{"compound": "HgMg3S2Se2", "space_group": "P3m1", "system": "(11-20) biaxial strain, ε = -3%", "method": "HSE06@PBE", "calculated E_gap [eV]": 2.04}
{"compound": "Al2Cu", "space_group": "C2/m", "method": "LDA", "mean atomic volume [Å³ per atom]": 13.8, "experiment": "Al2Cu (I4/mcm): volume = 14.96 Å³/atom (diffraction)"}
{"compound": "MnVSi2", "space_group": "P2_1", "system": "[010] axis strained uniaxially by -2.4%", "method": "PBEsol", "longest Si–X distance (X = first-shell neighbor) [Å]": 2.927, "average lateral strain [%]": 0.641}
{"compound": "Ta2RuN3", "space_group": "P-62m", "method": "PBE", "mass density [g cm⁻³]": 12.47, "⟨d_NN⟩ [Å]": 2.074, "unit cell dimension a [Å]": 5.174, "c [Å]": 2.900, "average nearest-neighbor distance at the 3-coordinate Ru site [Å]": 2.035}
{"compound": "Ni4AgCuSn2", "space_group": "Pm", "system": "+1.5% shear strain between [001] and [010]", "method": "PW91", "density of states within about 0.2 eV of the Fermi energy [states/eV per atom]": 0.588}
{"compound": "ordered Cd0.5Zn0.5S", "space_group": "P-4m2", "method": "PW91", "mean atomic volume [Å³ per atom]": 23.0}
{"compound": "KLaCrO4", "space_group": "Cmmm", "system": "Amm2-ordered, unlike-pair fraction 67%", "method": "PBEsol", "remark": "doubtful: it includes the strain energy of another functional's geometry", "ΔE vs. I4mm order [meV per atom]": -6.272}
{"compound": "Y2Sc3N5", "space_group": "R-3m", "method": "PET-OMat-S+D3(BJ) (machine-learned potential)", "softest optical mode frequency at q = 0 (negative if unstable) [1/cm]": 101.1}
{"compound": "GeSc2Se2Te2", "space_group": "I-4m2", "system": "-3.6% (001) biaxial strain, out-of-plane dimension fixed", "method": "WC", "calculated E_gap [eV]": 0.00}
{"compound": "ordered InTe0.5Se0.5", "space_group": "Cm", "system": "[100] axis strained uniaxially by -2.4%", "method": "PBE+D4", "m_h* (harmonic average over directions) [m₀]": 0.118, "strain energy per atom [meV per atom]": 2.824, "applied uniaxial stress (σ > 0 for tension) [GPa]": -1.163}
{"compound": "BiGe2SbTe5", "space_group": "P3m1", "method": "rVV10", "mass density [g cm⁻³]": 6.399, "⟨d_NN⟩ [Å]": 3.061, "unit cell dimension a [Å]": 4.376, "c [Å]": 17.43, "average nearest-neighbor distance at the 6-coordinate Bi site [Å]": 3.205}
{"compound": "Ba2CaTi3O9", "space_group": "P-3m1", "system": "on the lattice of Ba2SrTi3O9", "method": "r2SCAN+rVV10", "average electron effective mass [m₀]": 0.62}
{"compound": "ZrGe4SiN8", "space_group": "R3m", "method": "PBEsol", "Debye temperature from elastic wave velocities [K]": 662.8}
{"compound": "ordered Sn0.2Si0.8C", "space_group": "P3m1", "system": "[11-20] axis strained uniaxially by +4.5%", "method": "PET-OMAD-S+D3(BJ) (machine-learned potential)", "mean atomic volume [Å³ per atom]": 11.5}
{"compound": "beta-indium monoselenide", "system": "-4.5% (0001) biaxial strain, out-of-plane dimension fixed", "method": "PBE+D3(BJ)", "remark": "without LO-TO splitting", "highest phonon wavenumber at q = 0 (without LO–TO splitting) [1/cm]": 243, "experiment": "unstrained InSe (P63/mmc): highest zone-centre phonon = 227 cm⁻¹ (micro-Raman at room temperature)"}
{"compound": "La2BiAlO6", "space_group": "P4/mmm", "method": "PBEsol", "mass density [g cm⁻³]": 7.280, "⟨d_NN⟩ [Å]": 2.113, "unit cell dimension a [Å]": 4.156, "c [Å]": 8.054, "average nearest-neighbor distance at the 6-coordinate Bi site [Å]": 2.138}
{"compound": "tin monosulfide", "space_group": "P4/nmm", "method": "r2SCAN+rVV10", "mean atomic volume [Å³ per atom]": 25.3, "experiment": "SnS (Pnma): volume = 24.19 Å³/atom (diffraction)"}
{"compound": "GeInSbTe4", "system": "nanosheet", "method": "rSCAN", "remark": "doubtful", "electron affinity [eV]": 5.13}
{"compound": "YbMn2Sb2", "space_group": "P-3m1", "system": "(0001) biaxial strain, ε = -1%", "method": "PBE", "remark": "doubtful: the average over energy may be far from the value at the Fermi level itself, and can even change the other way", "density of states within about 0.2 eV of the Fermi energy [states/eV per atom]": 0.884}
{"compound": "TaCoNiSi2", "space_group": "I-4m2", "system": "using the HfCoNiSi2 cell parameters", "method": "PBE", "magnetic moment per atom [μB per atom]": 0.15}
{"compound": "SnSiGe2O8", "space_group": "P-1", "method": "PBEsol", "mean atomic volume [Å³ per atom]": 9.9}
{"compound": "ordered In0.75Ga0.25Se", "space_group": "I-42m", "system": "[001] axis strained uniaxially by -0.75%", "method": "PBEsol", "strain energy per atom [meV per atom]": 0.336, "applied uniaxial stress (σ > 0 for tension) [GPa]": -0.525}
{"compound": "ordered Sb2Se0.5Te2.5", "space_group": "R-3m", "system": "(001) biaxial strain, ε = -2.25%", "method": "LDA", "mean atomic volume [Å³ per atom]": 29.8}
{"compound": "ordered W0.5Mo0.5N", "space_group": "P3m1", "system": "under +5.4% shear between [11-20] and [1-100]", "method": "rev-vdW-DF2", "calculated E_gap [eV]": 0.00}
{"compound": "AlH3", "space_group": "R-3c", "system": "-2.4% biaxial strain in the (0001) plane, other dimensions held", "method": "r2SCAN", "strain energy per atom [meV per atom]": 2.925, "average in-plane stress (tensile positive) [GPa]": -2.105}
{"compound": "In2AlN3", "space_group": "Cmc2_1", "system": "(001) biaxial strain, ε = +3%", "method": "LDA", "calculated minimum direct energy gap [eV]": 0.454}
{"compound": "KNbS3", "space_group": "R3m", "method": "PBE0", "calculated E_gap [eV]": 1.84}
{"compound": "YGaAlN3", "space_group": "P2_1", "system": "[010] axis strained uniaxially by +2.4%", "method": "PBE", "m_h* (harmonic average over directions) [m₀]": 1.335, "strain energy per atom [meV per atom]": 4.060, "applied uniaxial stress (σ > 0 for tension) [GPa]": 4.263}
{"compound": "SrAl2HfO6", "space_group": "Imm2", "method": "PBE", "remark": "doubtful: it includes the strain energy of another functional's geometry", "formation energy from the elements [eV atom⁻¹]": -3.10}
{"compound": "BaSrHf2O6", "space_group": "Fm-3m", "system": "+0.8% biaxial strain in the (110) plane", "method": "PBEsol", "calculated E_gap [eV]": 3.49}
{"compound": "wurtzite aluminum nitride", "system": "[11-20] axis strained uniaxially by +2%", "method": "GW (G₀W₀@PBE)", "calculated E_gap [eV]": 5.33, "experiment": "unstrained AlN (P63mc): band gap = 5.9 eV"}
{"compound": "CoCl2", "system": "sheet", "method": "LDA", "largest local spin magnetic moment μ_spin [μB]": 2.403}